Q: What does GGA-PBEsol give for S3Se2Zn5 [R3m, No. 160]?
A: The m_h* (harmonic average over directions) is 0.352 m0.

Q: What does TASK give for cubic cesium lead tribromide [Pm-3m, No. 221]?
A: The m_h* (harmonic average over directions) is 0.187 m0.
As measured, CsPbBr3 (Pnma) has a hole mass of 0.24 m_e (single crystal, angle-resolved photoelectron spectroscopy).